## Cu2O (Pn-3m), N substituting for O, 25% N
GGA-PBEsol results
lattice parameter a: 4.210 angstrom
average distance from the impurity site to the 4 nearest atoms: 1.798 angstrom
relative change in volume per atom: -0.875 %

## Pb₆S₅Se(101̄0) (P3̄m1, #164), film thickness 11.1 Å
GGA-PBE results
E_vac − E_CBM: 4.00 eV

## MgZn₅O₆ (Cm, #8), neutral O monovacancy (site 3 of 6), supercell of 36 atoms
r2SCAN meta-GGA results
mean radial displacement of the defect's first coordination shell (positive outward): -0.154 angstrom
maximum host-atom displacement Δr_max: 0.262 angstrom

## fcc gold(1 1 1), film thickness 14.1 Å
MS2 results
remark: doubtful: it includes the strain energy of another functional's geometry
E_surf: 1.03 J/m^2
measured: Au (Fm-3m): mean surface energy 1.4 J/m² (solid-vapor)

## ordered Ba₀.₅Sr₀.₅TiO₃ (I4mm, #107)
HSE06 hybrid DFT results
calculated width of the largest electronic gap close to E_F: 3.297 eV
calculated electronic gap between occupied and empty levels: 3.297 eV
measured: Ba0.5Sr0.5TiO3 (alloy, Pm-3m): band gap 3.46 eV (film, optical absorption edge)

## rock-salt zinc oxide(0 0 1) (Fm3̄m, #225), film thickness 6.4 Å
GGA-PBEsol results
valence band maximum below the vacuum level: 5.14 eV
measured: ZnO (P63mc): ionisation energy 7.92 eV

## ordered Hf₀.₄Zr₀.₆N (C2/m, #12), neutral Zr monovacancy (site 1 of 2), 30 atoms per supercell, pure elements as reference
SevenNet-0 (machine-learned potential) results
formation energy: 2.46 eV

## InAlS₃ (R3c, #161)
GGA-PBEsol results
wavenumber of the lowest-lying optical phonon at the Brillouin zone centre (negative if imaginary): 86.09 cm-1

## WSSe (P3m1, #156)
PBE+SOC results
harmonic average of the effective mass of holes over crystal directions: 1.011 m_0

## ordered W₀.₅Mo₀.₅O₂ (Cm, #8), 2D form, thickness of 2 layers
r2SCAN meta-GGA results
valence band maximum below the vacuum level: 6.69 eV

## Tl₃VSeS₃ (R3m, #160)
TPSS results
harmonic average of the effective mass of holes over crystal directions: 0.822 m_0

## AgCuPdSn(1 0 0) (Pmn2₁, #31), film thickness 9.0 Å
GGA-PBE results
remark: doubtful: it includes the strain energy of another functional's geometry
E_surf: 0.69 J/m^2

## RbLiS(1 0 0) (P4/nmm, #129), film thickness 8.7 Å
GGA-PBE results
calculated direct gap E_g,dir: 2.531 eV

## PdZnAl (F4̄3m, #216)
GGA-PBE results
density of electronic states g(E) within roughly 0.2 eV on either side of the Fermi level: 0.405 states/eV per atom
average v_F: 10.32 10⁵ m/s

## Ge₃C (P3̄m1, #164), Sb substituting for Ge (next to 4 Ge), on 1 of 24 sublattice sites
DFT-LDA results
remark: doubtful: it includes the strain energy of another functional's geometry
energy of substitution: 1.49 eV

## TaSi3C4 (P3m1)
revPBE results
calculated energy band gap: 0.00 eV

## boron nitride (BN) (P6̄m2, #187), 2D form, thickness of 2 layers
DFT-LDA results
remark: doubtful
valence band maximum below the vacuum level: 6.22 eV

## In₆TeSSe₄ (Cm, #8), 2D form, thickness of 2 layers
SevenNet-l3i5+D3(BJ) (machine-learned potential) results
cleavage energy: 0.26 J/m^2

## In₂AlSb₃ (P3m1, #156), neutral interstitial Al, 24 atoms per supercell, pure elements as reference
r2SCAN meta-GGA results
formation energy: 2.23 eV

## FeCoSi₂(1 0 0) (P2₁, #4), film thickness 4.4 Å
r2SCAN meta-GGA results
maximum spin magnetic moment on a single atom: 2.540 μ_B

## Zn₃Cd₂HgS₆ (Pm, #6)
MACE-MPA-0+D3(BJ) (machine-learned potential) results
modulus of rigidity (Hill average): 21.40 GPa
VRH Young's modulus: 58.07 GPa
highest Γ-point phonon frequency of the simulation cell: 313.8 cm-1
excess enthalpy over a mechanical mixture of Pm Cd₅HgS₆ and Pm Zn₅HgS₆: 6.200 meV/atom
Poisson's ratio (Voigt–Reuss–Hill average): 0.357
speed of sound (longitudinal, polycrystalline): 4.363 km/s

## ordered LaAl₀.₅Ga₀.₅O₃ (R3̄, #148)
GGA-PBEsol results
cell volume per atom: 11.2 Å³ per atom

## ordered Ge₀.₇₅Si₀.₂₅ (P3m1, #156)
HSE06 hybrid DFT results
calculated width of the largest electronic gap close to E_F: 0.708 eV
calculated electronic gap between occupied and empty levels: 0.708 eV

## ordered LiTa₀.₅Nb₀.₅O₃ (R3, #146), Hf substituting for Nb, on 1 of 4 sublattice sites
GGA-PBEsol results
total magnetization of the cell: 0.999 μ_B
maximum spin magnetic moment on a single atom: 0.095 μ_B